DFT results

Crystal, Symmetry, measured, Theory, Atomic volume [Å3/atom]
TaHfLuB6, P6/mmm, -, DFT-r2SCAN, 9.8
Ti3Zr3B2S4, P3m1, -, DFT-r2SCAN, 15.4
IrRh2Ti3As3, P3m1, -, DFT-r2SCAN, 16.9
PdLiSi, P4/nmm, -, DFT-r2SCAN, 16.9
GaTaO4, P21212, -, r²SCAN+rVV10, 10.7
CsMn4AsSe3, Amm2, -, DFT-HSE06, 32.0
CrPdAgF6, R3, -, DFT-PBE, 14.5
Co3V, Fm-3m, Co3V (P6/mmm): volume = 11.21 Å³/atom (diffraction), DFT-r2SCAN, 11.4